[DFT-HSE06] As1 N1 O1 [Cc, #9]: computed direct band gap = 4.840 eV
[HSE06+D3(BJ)] Ge1 Hg3 Se4 [C2, #5]: computed direct band gap = 2.334 eV, hole effective mass (harmonic mean over directions) = 0.878 m₀, G_H = 8.51 GPa, aggregate Young's modulus Y (VRH) = 22.52 GPa, Voigt-Reuss-Hill Poisson ratio ν_VRH = 0.323
[DD-PBE0+SOC] B1 O3 Sr1 [P1, #1]: computed direct band gap = 8.325 eV
[HSE06@PBE] Cd1 Cl3 Li1 [Pm-3m, #221]: computed direct band gap = 4.054 eV
[HSE06+D3(BJ)] cadmium bromide [P3m1, #156]: computed direct band gap = 4.136 eV; vs lab value: CdBr2 (R-3m): optical gap = 4.96 eV (lowest exciton absorption band)
[r²SCAN0] Ca1 Mg1 Te2 [P4/mmm, #123]: computed direct band gap = 2.402 eV
[LDA (VWN)] ordered Si0.5Ge0.5 [P-3m1, #164], (0001) biaxial strain, ε = -0.75% (remark: doubtful: the gap is so narrow that the bands may be crossed or inverted): computed direct band gap = 0.075 eV
[DFT-HSE06] ordered Si0.25Ge0.75O2 [P-4, #81], (001) biaxial strain, ε = +1.2%: computed direct band gap = 6.188 eV, energy relative to the unstrained structure = 0.606 meV/atom, mean in-plane normal stress in the tension-positive convention = 0.503 GPa
[mBJ] ZrSiO4 [I41/amd]: computed direct band gap = 5.777 eV
[PBEsol+D3(BJ)] Cu3PSSe3 [Cm]: computed direct band gap = 0.170 eV
[DFT-HSE06] Br1 Lu1 Mo1 O4 [P-1, #2], uniaxially strained by -0.8% along [001]: computed direct band gap = 3.324 eV, energy relative to the unstrained structure = 0.346 meV/atom, σ_uniaxial (tensile > 0) = -0.790 GPa
[DFT-HSE06] In2GaN3 [P-3m1], -1.5% uniaxial strain along [0001]: computed direct band gap = 1.821 eV
[HISS] Cu2 K1 Sb1 Se4 [I-42m, #121] (remark: doubtful: it relaxed to a cell whose proportions differ from the given one's by over 8%): computed direct band gap = 2.167 eV
[DFT-HSE06] Al4 As2 In1 P3 [Imm2, #44], (001) biaxial strain, ε = -1.2%: computed direct band gap = 2.271 eV, energy relative to the unstrained structure = 2.515 meV/atom, mean in-plane normal stress in the tension-positive convention = -1.517 GPa
[DSH] InSe [C2/m], -1.5% biaxial strain in the (100) plane: computed direct band gap = 2.297 eV; vs lab value: unstrained InSe (layered): smallest direct gap = 1.42 eV (optical)
[DFT-HSE06] Cs2NaRhF6 [Fm-3m], +1.5% biaxial strain in the (001) plane: computed direct band gap = 4.377 eV
[DFT-HSE06] Ba3 Cl2 I1 P3 Sr3 [Cm, #8], (001) biaxial strain, ε = -1.2%: computed direct band gap = 2.139 eV, energy relative to the unstrained structure = 1.958 meV/atom, mean in-plane normal stress in the tension-positive convention = -0.762 GPa
[HSE06+D3] zirconium diselenide [R-3m, #166]: computed direct band gap = 1.851 eV; vs lab value: ZrSe2 (P-3m1): smallest direct gap = 1.61 eV
[DFT-PBEsol] Ge1 Li2 Pb1 S4 [I-42m, #121], [001] axis strained by +2.4%, remaining dimensions unchanged: computed direct band gap = 2.208 eV
[DFT-HSE06] Ag1 As1 Sc2 Se2 [I-4m2, #119], uniaxially strained by +1% along [100]: computed direct band gap = 2.399 eV, energy relative to the unstrained structure = 0.710 meV/atom, σ_uniaxial (tensile > 0) = 0.313 GPa
[DFT-HSE06] Mg2CdZnTe4 [Amm2]: computed direct band gap = 2.300 eV
[r²SCAN+D3(BJ)-ATM] In1 Se3 Y1 [Pnma, #62]: computed direct band gap = 1.373 eV
[PBE0-1/3] ordered SrS0.75Se0.25 [P4/mmm, #123], at 0.5 GPa: computed direct band gap = 4.518 eV
[LDA (VWN)] HfZrN2O [I4mm], at 3 GPa: computed direct band gap = 1.969 eV